Calculated properties

- CdHgZnSe3 (P1), aluminum incorporated on the mercury sublattice (site 2 of 2), 1 in 4: r²SCAN lattice parameter a 4.223 Å, length of lattice vector b 6.862 Å, unit-cell parameter c 11.29 Å, average bond length at the dopant site (4 nearest neighbors) 2.444 Å, relative change in volume per atom -0.664 %
- Na2CoS2 (Ibam), antimony incorporated on the sulfur sublattice, 1 in 12: PBEsol lattice parameter a 6.253 Å, length of lattice vector b 11.42 Å, unit-cell parameter c 5.467 Å, average bond length at the dopant site (2 nearest neighbors) 2.435 Å, relative change in volume per atom 1.385 %
- V5Se4 (I4/m), yttrium incorporated on the vanadium sublattice (12-fold site), 1 in 15: r²SCAN lattice parameter a 9.447 Å, unit-cell parameter c 3.334 Å, average bond length at the dopant site (12 nearest neighbors) 2.809 Å, relative change in volume per atom 3.734 %
- Mg3V2O8 (Cmce), Br substituting for O (site 1 of 3), 1 in 16: r²SCAN lattice parameter a 6.158 Å, length of lattice vector b 11.65 Å, unit-cell parameter c 8.561 Å, avg. dopant–NN distance 2.467 Å, relative change in volume per atom 7.417 %
- 1T-NbS2, selenium incorporated on the sulfur sublattice, 1 in 18: r2SCAN+D3(BJ) lattice parameter a 3.377 Å, unit-cell parameter c 5.905 Å, average bond length at the dopant site (3 nearest neighbors) 2.598 Å, relative change in volume per atom 0.891 %
- KBa2BiO5 (Immm): HSE06 lattice parameter a 4.271 Å, length of lattice vector b 6.482 Å, unit-cell parameter c 12.14 Å, volumetric mass density 5.956 g/cm³, average nearest-neighbor distance ⟨dNN⟩ 2.329 Å, shortest nearest-neighbor distance 2.095 Å
- InGa2P2Sb (Imm2): r²SCAN lattice parameter a 4.085 Å, length of lattice vector b 4.123 Å, unit-cell parameter c 17.59 Å
- CaMg4Au2 (P42/mnm): r²SCAN lattice parameter a 8.293 Å, unit-cell parameter c 4.462 Å, volumetric mass density 5.749 g/cm³, average nearest-neighbor distance ⟨dNN⟩ 2.823 Å, shortest nearest-neighbor distance 2.753 Å
- Mg3Nb6O11 (P-3m1), calcium incorporated on the magnesium sublattice (4-fold site), 1 in 6: r²SCAN lattice parameter a 6.087 Å, unit-cell parameter c 7.520 Å, average bond length at the dopant site (4 nearest neighbors) 2.156 Å, relative change in volume per atom 2.006 %
- Hf3AlP (Cmcm): r²SCAN lattice parameter a 3.562 Å, length of lattice vector b 11.65 Å, unit-cell parameter c 9.501 Å, volumetric mass density 9.994 g/cm³, average nearest-neighbor distance ⟨dNN⟩ 2.556 Å, mean interatomic distance between aluminum and its 8 nearest neighbouring atoms 2.934 Å
- CsRbAuP (Amm2), germanium incorporated on the phosphorus sublattice (6-fold site), 1 in 8: r²SCAN lattice parameter a 6.648 Å, length of lattice vector b 10.67 Å, unit-cell parameter c 7.633 Å, average bond length at the dopant site (2 nearest neighbors) 2.496 Å, relative change in volume per atom 1.312 %
- MgNi2In (P63/mmc): r²SCAN lattice parameter a 4.276 Å, unit-cell parameter c 7.583 Å, volumetric mass density 7.094 g/cm³, average nearest-neighbor distance ⟨dNN⟩ 2.489 Å, shortest nearest-neighbor distance 2.401 Å
- C40 TaSi2 (P6422): r²SCAN lattice parameter a 4.779 Å, unit-cell parameter c 6.555 Å [expt.: a = 4.782, c = 6.565 Å (CrSi2 type)]
- ScBi2AlO6 (P21/c), cadmium incorporated on the bismuth sublattice, 1 in 8: r²SCAN lattice parameter a 5.422 Å, length of lattice vector b 5.596 Å, unit-cell parameter c 9.470 Å, average bond length at the dopant site (8 nearest neighbors) 2.557 Å, relative change in volume per atom -1.065 %
- Hg3ZnS2Se2 (Pmm2), Br substituting for Se, 1 in 8: r²SCAN lattice parameter a 4.149 Å, length of lattice vector b 8.467 Å, unit-cell parameter c 6.010 Å, average bond length at the dopant site (4 nearest neighbors) 2.926 Å, relative change in volume per atom 1.938 %
- Ti3Ru2Cu (P4/mmm), palladium incorporated on the copper sublattice, 1 in 4: r²SCAN lattice parameter a 3.070 Å, unit-cell parameter c 9.220 Å, average bond length at the dopant site (8 nearest neighbors) 2.702 Å, relative change in volume per atom 0.806 %
- KNbO3 (Pm), lanthanum incorporated on the potassium sublattice, 1 in 6: r²SCAN lattice parameter a 4.009 Å, length of lattice vector b 4.001 Å, unit-cell parameter c 4.012 Å, average bond length at the dopant site (12 nearest neighbors) 2.750 Å, relative change in volume per atom -1.114 %
- MgAgSn (I4/mmm), copper incorporated on the silver sublattice, 1 in 10: r²SCAN lattice parameter a 3.243 Å, unit-cell parameter c 24.46 Å, average bond length at the dopant site (8 nearest neighbors) 2.731 Å, relative change in volume per atom -0.632 %
- PtS4F (P-1), O substituting for F, 1 in 4: rVV10 lattice parameter a 5.547 Å, length of lattice vector b 5.666 Å, unit-cell parameter c 8.970 Å, avg. dopant–NN distance 1.511 Å, relative change in volume per atom -4.307 %
- RuN2 (Pnnm), Cu substituting for Ru, 1 in 8: r²SCAN lattice parameter a 4.038 Å, length of lattice vector b 4.872 Å, unit-cell parameter c 2.749 Å, average bond length at the dopant site (6 nearest neighbors) 2.127 Å, relative change in volume per atom 0.397 %
- M-type GdTaO4, vanadium incorporated on the tantalum sublattice, 1 in 4: PBEsol lattice parameter a 7.025 Å, length of lattice vector b 11.05 Å, unit-cell parameter c 5.037 Å, average bond length at the dopant site (4 nearest neighbors) 1.749 Å, relative change in volume per atom -0.751 %
- AuInSn (P42/mmc): r²SCAN lattice parameter a 4.683 Å, unit-cell parameter c 6.683 Å
- Ru (R-3m): r²SCAN lattice parameter a 2.699 Å, unit-cell parameter c 19.30 Å
- La2Cu3Ga6 (P-62m): r²SCAN lattice parameter a 7.625 Å, unit-cell parameter c 4.143 Å, volumetric mass density 7.060 g/cm³, average nearest-neighbor distance ⟨dNN⟩ 2.592 Å, shortest nearest-neighbor distance 2.424 Å
- Sr2Au3Ga6 (P31m): r²SCAN lattice parameter a 7.875 Å, unit-cell parameter c 4.370 Å
- Ba2NH (R3m), phosphorus incorporated on the nitrogen sublattice, 1 in 7: r²SCAN lattice parameter a 4.014 Å, unit-cell parameter c 21.25 Å, average bond length at the dopant site (6 nearest neighbors) 3.039 Å, relative change in volume per atom 4.839 %
- WO3 (P-421m): r²SCAN lattice parameter a 7.599 Å, unit-cell parameter c 3.884 Å
- MgZn2CrN4 (Pmn21), Cd substituting for Zn, 1 in 8: r²SCAN lattice parameter a 6.452 Å, length of lattice vector b 5.559 Å, unit-cell parameter c 5.241 Å, average bond length at the dopant site (4 nearest neighbors) 2.196 Å, relative change in volume per atom 2.015 %
- YNi6Ge6 (P6/mmm): r²SCAN lattice parameter a 5.124 Å, unit-cell parameter c 7.814 Å, volumetric mass density 8.196 g/cm³, average nearest-neighbor distance ⟨dNN⟩ 2.462 Å, shortest nearest-neighbor distance 2.419 Å
- LuSeO3Cl (Pnma): HSE06 lattice parameter a 7.362 Å, length of lattice vector b 6.846 Å, unit-cell parameter c 8.639 Å, volumetric mass density 5.146 g/cm³, average nearest-neighbor distance ⟨dNN⟩ 1.933 Å, shortest nearest-neighbor distance 1.663 Å [expt.: a = 7.146, b = 6.818, c = 8.64 Å (on the paper's own axes)]
- Mn2Au9Ag (P4/mmm): r²SCAN (remark: not the ground state) lattice parameter a 4.096 Å, unit-cell parameter c 12.32 Å
- Y3Ru2Al9 (Immm): r²SCAN lattice parameter a 4.306 Å, length of lattice vector b 9.549 Å, unit-cell parameter c 12.42 Å